First-principles data

[r2SCAN meta-GGA] Zr4Si2CN (P-3m1), on the lattice of Ti4Si2CN: bulk modulus = 383 GPa
[revTPSS] Al5Pt2Nb (I4/mmm): density of states within about 0.2 eV of the Fermi level = 0.409 states/eV per atom
[MS-PBEl] Mo2PtSe2Te4 (P-6m2): density of states within about 0.2 eV of the Fermi level = 0.357 states/eV per atom
[vdW-DF-C09] BaSrLaTaO6 (Cm): calculated smallest direct gap = 3.817 eV
[HSE06 hybrid DFT] Cd4S3Se (Pmc21): volume = 26.4 Å³ per atom
[DFT (PBEsol)] rock-salt MgS (Fm-3m): calculated band gap = 2.73 eV
[DFT (PBEsol)] Ni6PtGe (P-6m2), (0001)-layered antiferromagnetic order: lattice constant a = 5.025 Å, lattice constant c = 4.140 Å, density = 11.37 g/cm³, mean distance to the nearest neighbour = 2.488 Å
[HSE06 hybrid DFT] wurtz-kesterite FeAg2SiS4, ↑↓↑↓ spin order: largest spin moment on one atom = 3.454 μB
[HSE06 hybrid DFT] Sn2Fe5Si (Cmmm), +3% uniaxial deformation along [010], cell otherwise fixed (remark: not the ground state; doubtful: the run may have ended in a false, metastable or unconverged electronic or spin state): density of states within about 0.4 eV of the Fermi level = 0.338 states/eV per atom, spin polarisation near the Fermi level = -33.30 %, largest spin moment on one atom = 3.029 μB
[HSE06@PBE] Ta2Sr3O8 (R-3m), uniaxially strained by +2% along [1-100] (remark: doubtful: the cells may differ in a second way, such as a distortion that only some of them made, so their differences needn't come from the stated change): calculated band gap = 5.72 eV
[r²SCAN+D3(BJ)] AgSb2Te4 (R-3m): lattice constant a = 4.222 Å, lattice constant c = 40.45 Å, density = 6.874 g/cm³, mean distance to the nearest neighbour = 2.968 Å
[HSE06 hybrid DFT] Ag3NbS2Se2 (Cmm2): calculated smallest direct gap = 2.786 eV
[DFT (PBEsol)] Ni3PdFeRe3 (P4mm), same cell size and shape as Co3FePdNi3: density of states within about 0.2 eV of the Fermi level = 0.869 states/eV per atom, spin polarisation near the Fermi level = -6.61 %, largest spin moment on one atom = 2.295 μB
[DFT-LDA] FeNbTa (Fmmm) (remark: doubtful: it includes the strain energy of another functional's geometry): energy of formation = -0.13 eV per atom
[HSE06 hybrid DFT] La2GdO4Cl (P4/mmm): energy of formation = -3.37 eV per atom
[SevenNet-l3i5 (machine-learned potential)] Cu2AsCl (P3m1), at p = 3 GPa: volume = 17.2 Å³ per atom
[HSE06 hybrid DFT] AlMn (P4/mmm), 120° spin spiral: calculated band gap = 0.00 eV
[DFT-LDA] AlAgNiTi (F-43m): energy of formation = -0.25 eV per atom
[DFT (PBEsol)] SnCo3Fe2 (P-3m1), same cell size and shape as Fe2Co3Ga: net moment = 1.54 μB per atom
[rev-vdW-DF2] CS2 (Pbcn): hole mass (harmonic mean over directions) = 1.137 m_e
[MACE-MPA-0 (machine-learned potential)] Cd4S2SeTe (P3m1), uniaxially strained by -2% along [0001]: lowest optical phonon at the zone centre (negative if imaginary) = 26.37 cm⁻¹
[TM] Ni5Nb (F-43m), at p = 1.5 GPa: volume = 11.5 Å³ per atom
[DFT (PBEsol)] Li3PO4 (Pnma), (010) in-plane biaxial strain of +2%: volume = 10.1 Å³ per atom [lab value: unstrained Li3PO4 (Pnma): volume 9.83 Å³/atom (diffraction)]
[LAK] Sn2SrSb2 (R-3m): energy of formation = -0.40 eV per atom
[PET-OMat-S (machine-learned potential)] Cu5Mo (Cmmm): energy of formation = 0.25 eV per atom
[r2SCAN meta-GGA] NiCo4Fe4Mn (P4mm), uniaxially strained by -3% along [110]: density of states within about 0.2 eV of the Fermi level = 0.864 states/eV per atom, spin polarisation near the Fermi level = -57.77 %, largest spin moment on one atom = 3.067 μB
[r2SCAN meta-GGA] GaAl4N2As3 (I-4m2): energy of formation = -0.56 eV per atom
[HSEsol] ThNa2P2 (P-3m1) (remark: without LO-TO splitting): top optical phonon = 274 cm⁻¹
[r2SCAN meta-GGA] BiYRbH (R3m): shear modulus (Hill average) = 6.63 GPa, Young's modulus (Hill average) = 17.63 GPa, elastic constant C11 = 28.63 GPa, elastic constant C12 = 16.00 GPa, elastic constant C13 = 10.08 GPa
[DFT-LDA] Si2ZrGeO8 (I-42m): calculated band gap = 3.44 eV
[EAM (force field)] PdNi3PtZr (Cc): shear modulus (Hill average) = 56.06 GPa, Young's modulus (Hill average) = 153.4 GPa, highest zone-centre vibration of the computed cell = 381.9 cm⁻¹, energy relative to the R3m order = -4.839 meV/atom, Poisson's ratio (Hill average) = 0.368, longitudinal speed of sound in a polycrystal = 4.851 km/s
[HSE06 hybrid DFT] CaSrBa2Li4P4 (C2/m): lattice constant a = 17.94 Å, lattice constant b = 4.412 Å, lattice constant c = 7.651 Å, density = 3.357 g/cm³, mean distance to the nearest neighbour = 2.752 Å, β of the conventional cell = 115.2 °